Simulation summary

InGaAl2Se6 [R3, no. 146], +1.2% biaxial strain in the (0001) plane by optB88-vdW -> average volume per atom 23 A^3/atom
2H-WSe2, +2% biaxial strain in the (0001) plane by PET-MAD-S 1.6+D3(BJ) (machine-learned potential) -> average volume per atom 22 A^3/atom [observed: unstrained WSe2 (P63/mmc): volume 20.26 Å³/atom (diffraction)]
B1 LiCl by PBE -> average volume per atom 17 A^3/atom [observed: volume 17.00 Å³/atom (diffraction)]
SnO2 [P6_222, no. 180] by r2SCAN -> average volume per atom 23 A^3/atom [observed: SnO2 (P42/mnm): volume 11.92 Å³/atom (diffraction)]
Al4TeSeS2 [P3m1, no. 156] by MACE-MPA-0+D3(BJ) (machine-learned potential) -> average volume per atom 24 A^3/atom
SnGe3 [P3m1, no. 156] by PBEsol -> average volume per atom 26 A^3/atom
MoCo2B4 [Immm, no. 71] by vdW-DF-cx -> average volume per atom 8 A^3/atom [observed: volume 8.34 Å³/atom (diffraction)]
6H-SiC [P63mc] by GFN1-xTB (tight binding) -> average volume per atom 11 A^3/atom [observed: volume 10.36 Å³/atom (6-layer polytype, diffraction)]
In5GaSb6 [C2/m] by MACE-MPA-0 (machine-learned potential) -> average volume per atom 28 A^3/atom
Pt6Ge2Si [P-6, no. 174], -2.4% biaxial strain in the (11-20) plane by MACE-MPA-0 (machine-learned potential) -> average volume per atom 15 A^3/atom
SnCdSe2 [R3m, no. 160] by SevenNet-0 (machine-learned potential) -> average volume per atom 34 A^3/atom
dhcp Pd [P6_3/mmc, no. 194] by GFN1-xTB (tight binding) -> average volume per atom 16 A^3/atom [observed: Pd (Fm-3m): volume 14.75 Å³/atom (diffraction)]
Rb2Ag2Ti2PN3 [Fmm2] by PBEsol -> average volume per atom 20 A^3/atom
WC-type NbN, -2.4% biaxial strain in the (0001) plane by MACE-MPA-0 (machine-learned potential) -> average volume per atom 11 A^3/atom [observed: unstrained NbN (P-6m2): volume 10.44 Å³/atom (diffraction)]
MoOs2Al [Fm-3m, no. 225] by MACE-MPA-0 (machine-learned potential) -> average volume per atom 14 A^3/atom
RbO3Cl [P2_1/m, no. 11] by PBEsol -> average volume per atom 19 A^3/atom [observed: RbO3Cl (R3m): volume 17.51 Å³/atom (diffraction)]